DFT results

We ran GGA-PBE on a neutral N interstitial (N_i) in cubic Co3O4 (periodic cell with 28 atoms) and found that its largest displacement magnitude among host-lattice atoms is 0.792 Å.

We ran PBEsol+D3(BJ) on hexagonal GaP (11-20) (t_film = 7.8 Å) and found that its electron affinity χ is 3.90 eV. Measurements on GaP (F-43m) find an electron affinity of 4 eV (300 K).

We ran GGA-PBE on the (11-20) surface of Cd3S2Se (P3m1) (8.5 Å film) and found that its ⟨dNN⟩ is 2.533 Å, its distance between the top and bottom atomic planes of the slab is 7.079 Å and its shortest nearest-neighbor distance is 2.492 Å.

When Pt (Fm-3m) is calculated with GGA-PBEsol, the Voigt-Reuss-Hill Poisson ratio ν_VRH is 0.394, the longitudinal wave speed cL in a polycrystal is 4.201 km/s, the vt (polycrystal) is 1.757 km/s and the Debye temperature ΘD from the average sound velocity is 240.1 K. Measurements on it find a Poisson's ratio of 0.39 (fcc, 293 K), a longitudinal speed of sound of 4.08 km/s (ultrasonic), a transverse speed of sound of 1.67 km/s (298 K) and a Debye temperature of 225 K (average value).

We ran HSE06@PBE on wurtzite BN (11-20) (t_film = 5.1 Å) and found that its electron affinity χ is 2.03 eV. When BN (cubic, F-43m) is measured, the electron affinity is -0.3 eV.

We ran GGA-PBE on ZnHgTe2 (11-20) (R3m) (t_film = 6.8 Å) and found that its VBM depth below vacuum is 5.12 eV.

We ran GGA-PBE on Ni substituting for Co (next to 12 Co) in Co3Cu (P-6m2) (3.7% Ni) and found that its density of states within about 0.4 eV of the Fermi energy is 0.977 states/eV per atom, its spin polarisation in the vicinity of the Fermi level is -61.26 %, its net spin magnetisation per cell is 41.41 μ_B and its largest local magnetic moment (spin contribution) is 1.613 μ_B.

We ran r²SCAN on the (110) surface of TiTaSi4 (C2/m) (10.2 Å film) (remark: doubtful: it includes the strain energy of another functional's geometry) and found that its surface energy is 1.77 J/m².